Calculated properties

At the HSE06 hybrid DFT level, LiCu$_2$InTiSe$_4$ (P$\bar{4}$2m, #111) shows a calculated bandgap energy of 2.05 eV.

Experimentally, unstrained ScVO4 (I41/amd) has a volume of 11.79 Å³/atom (296 K, diffraction). At the DFT (PBEsol) level, zircon-type ScVO4 (I41/amd) (-3% biaxial strain in the (110) plane) shows a V/N of 11.3 Å3/atom.

At the r2SCAN meta-GGA level, AuAg (Pm$\bar{3}$m, #221) shows a DOS near E$_F$ (about ±0.2 eV) of 0.264 states/eV per atom and an energy relative to the I41/amd phase of 47.55 meV/atom.

According to GFN1-xTB (tight binding), ordered Ga$_{0.375}$Al$_{0.625}$As (Cm, #8) (ε_[001] = +1.5%, uniaxial) has a V/N of 22.7 Å3/atom.

At the PET-OMat-S (machine-learned potential) level, CaNi$_2$Pd$_2$In$_6$ (Amm2, #38) shows a Hill-averaged shear modulus G$_H$ of 22.95 GPa, a VRH-averaged elastic modulus E of 62.68 GPa, a Poisson's ratio (Hill) of 0.365, an aggregate compressional wave velocity V$_P$ of 3.709 km s⁻¹, a speed of sound (shear waves, polycrystal) of 1.708 km s⁻¹ and a Debye temperature (elastic) of 209.9 K.

At the DFT (PBEsol) level, CaWO$_4$ (I4$_1$/a, #88) shows a calculated bandgap energy of 4.00 eV.

According to MACE-MPA-0 (machine-learned potential), V$_2$CrMn (Fm$\bar{3}$m, #225) has an aggregate compressional wave velocity V$_P$ of 7.060 km s⁻¹, a speed of sound (shear waves, polycrystal) of 3.623 km s⁻¹ and a Debye temperature (elastic) of 524.7 K.

According to DFT (PBEsol), NiPdHg$_2$ (P4/mmm, #123) has a DOS near E$_F$ (about ±0.2 eV) of 0.381 states/eV per atom.